{"formula": "ordered Cd0.25Hg0.25Zn0.5Se", "sg": "Amm2, orthorhombic", "xc": "MVS", "CBM effective mass [m₀]": 0.14}
{"formula": "Li2HgBr2I2", "sg": "P1", "xc": "TM", "remark": "doubtful: it includes the strain energy of another functional's geometry", "formation energy per atom [eV atom⁻¹]": -1.10}
{"formula": "niobium oxide dibromide", "sg": "C2, monoclinic", "xc": "rVV10", "V/N [Å3/atom]": 23.2}
{"formula": "Li3Lu2ScPt3Pb3", "sg": "Imm2, orthorhombic", "xc": "r2SCAN", "calculated bandgap [eV]": 0.23}
{"formula": "AlB2-type scandium diboride", "sg": "P6/mmm, hexagonal", "measured": "volume 10.08 Å³/atom (diffraction)", "xc": "HISS", "V/N [Å3/atom]": 9.9}
{"formula": "RbAgO2", "sg": "C2/c, monoclinic", "xc": "r2SCAN+D3(BJ)", "lowest zone-centre optic mode frequency (negative when imaginary) [cm^-1]": 67.74, "average ε_∞": 3.690, "mean long-wavelength refractive index": 1.921}
{"formula": "TiV3Rh2Pt2", "sg": "Fmmm", "xc": "GAM", "formation energy per atom [eV atom⁻¹]": -0.42}
{"formula": "Hg5STe4", "sg": "R3m", "xc": "PBEsol", "c33 [GPa]": 72.99, "c44 [GPa]": 11.98, "Hill-averaged Poisson ratio": 0.360, "longitudinal sound velocity v_l (polycrystalline) [km/s]": 2.807, "polycrystalline shear wave velocity [km/s]": 1.314, "elastic Debye temperature θ_D [K]": 137.8}
{"formula": "Mg6GeO8", "sg": "Fm-3m, cubic", "xc": "r2SCAN", "a-axis lattice constant [Å]": 8.371, "crystal density [g/cc]": 3.923, "⟨d_NN⟩ [Å]": 2.007, "shortest bond length from O to its first coordination sphere [Å]": 1.909, "d_max from O to its first coordination shell [Å]": 2.101}
{"formula": "ordered In0.5Al0.5P0.75As0.25", "sg": "P-4m2, tetragonal", "case": "+3% axial strain in the [110] direction", "xc": "DD-r2SCANH", "calculated bandgap [eV]": 2.03}
{"formula": "ordered LaBr2I0.5Cl0.5", "sg": "Amm2, orthorhombic", "case": "at a pressure of 1 GPa", "xc": "DD-RSH-CAM+SOC", "calculated bandgap [eV]": 3.91}
{"formula": "ReMoB2", "sg": "Amm2, orthorhombic", "case": "using the ReCrB2 cell parameters", "xc": "PET-OMat-S (machine-learned potential)", "lowest zone-centre optic mode frequency (negative when imaginary) [cm^-1]": 208.1}